DFT results

Calculations on ZnY₂O₄ [Fd-3m] with OFR2 yield an atomic volume of 14 Å³/atom.
Calculations on SnGeO4 [Cmmm] (-1.5% biaxial strain in the (001) plane) with r2SCAN yield an atomic volume of 11 Å³/atom.
When FePt3 (Pm-3m) is measured, the volume is 14.42 Å³/atom (diffraction). Calculations on FePt₃ [P4/mmm] with PBEsol yield an atomic volume of 14 Å³/atom.
In the lab, Mn3B4 (Immm) shows a volume of 8.24 Å³/atom (diffraction). With r2SCAN-L, we obtain for Mn₃B₄ [Immm] an atomic volume of 8 Å³/atom.
With PBEsol, we obtain for SrCa₂O₃ [P-3m1] (at 12 GPa) an atomic volume of 13 Å³/atom.
When unstrained NaMoTl2F6 (Fm-3m) is measured, the volume is 16.17 Å³/atom (diffraction). With r2SCAN, we obtain for NaMoTl2F6 [Fm-3m] (+1% biaxial strain in the (111) plane) an atomic volume of 16 Å³/atom.
With r2SCAN, we obtain for TiCo₂Al₂ [I4/mmm] an atomic volume of 13 Å³/atom.
With PBEsol, we obtain for V₄RhAu₃ [I4/mmm] an atomic volume of 14 Å³/atom.
With PBEsol+D3(BJ), we obtain for LaFBr₂ [P6₃/mmc] (+1.5% uniaxial strain along [11-20]) (remark: doubtful: it relaxed to a cell whose proportions differ from the given one's by over 8%) an atomic volume of 24 Å³/atom.
With MS-PBEl, we obtain for Cs₂MnI₅Br [I4mm] an atomic volume of 47 Å³/atom.
Measurements on AgTlTe (Pnma) find a volume of 27.44 Å³/atom (diffraction). With PBEsol, we obtain for AgTlTe [P4/nmm] an atomic volume of 28 Å³/atom.
Calculations on Ag4Cl3Br [I-42m] (+0.75% uniaxial strain along [001]) with PBEsol yield an atomic volume of 26 Å³/atom.
Experimentally, unstrained Ta2O5 (Pmmm) has a volume of 12.73 Å³/atom (diffraction). With vdW-DF-cx, we obtain for Ta2O5 [Cmmm] (+2.4% biaxial strain in the (100) plane) an atomic volume of 14 Å³/atom.
Calculations on LaAg2Al2 [I4/mmm] (+1% uniaxial strain along [110]) with r2SCAN+D3(BJ)+SOC yield an atomic volume of 21 Å³/atom.
With PET-OMat-S (machine-learned potential), we obtain for Nb₂IrPt₅ [I4/mmm] an atomic volume of 16 Å³/atom.
Calculations on Ag2LiSb [P63/mmc] with mBEEF yield an atomic volume of 20 Å³/atom.
Calculations on Na2PdPtP2S8 [Fmmm] with HSE12 yield an atomic volume of 24 Å³/atom.
Calculations on In2Al2SbAs3 [P-4m2] (-1.5% uniaxial strain along [001]) with HSE06 yield an atomic volume of 27 Å³/atom.
Calculations on SbAsO₂F₂ [P1] with rVV10 yield an atomic volume of 17 Å³/atom.
Calculations on Ge₃Pb₂C₃ [Fmm2] with MACE-MPA-0 (machine-learned potential) yield an atomic volume of 17 Å³/atom.
Calculations on Hf3BN [R3m] with OFR2 yield an atomic volume of 15 Å³/atom.
Calculations on In₂AlP₂As [I-4m2] (at 1 GPa) with r2SCAN yield an atomic volume of 24 Å³/atom.
With r2SCAN+rVV10, we obtain for In3GaSbAs3 [Amm2] an atomic volume of 28 Å³/atom.
Measurements on BaTiS3 (P63/mmc) find a volume of 22.92 Å³/atom (diffraction). With r2SCAN+D3(BJ), we obtain for BaTiS₃ [P4mm] an atomic volume of 22 Å³/atom.
Experiment gives unstrained BaZrF6 (Cmme) a volume of 15.02 Å³/atom (293 K, diffraction). Calculations on β-BaZrF₆ (+1.5% biaxial strain in the (001) plane) with HSE06 yield an atomic volume of 15 Å³/atom.
With PET-MAD-S 1.6 (machine-learned potential), we obtain for Sn₉Si [R3m] (+1% biaxial strain in the (0001) plane) an atomic volume of 34 Å³/atom.
Calculations on RbLiTeF6 [P312] with r2SCAN yield an atomic volume of 18 Å³/atom.
With rigid-ion Morse (force field), we obtain for ZrSn₇O₁₆ [P1] an atomic volume of 11 Å³/atom.
Calculations on zincblende MgSe (-1.2% biaxial strain in the (001) plane) with r2SCAN yield an atomic volume of 26 Å³/atom.
In experiments on SrBiO3 (P21/c), the volume is 15.38 Å³/atom (diffraction). With N12, we obtain for SrBiO3 [R3] an atomic volume of 16 Å³/atom.
With HSE06, we obtain for VGaO₃ [R-3] an atomic volume of 10 Å³/atom.
Calculations on CsLi2Sb [Fm-3m] with SevenNet-l3i5 (machine-learned potential) yield an atomic volume of 28 Å³/atom.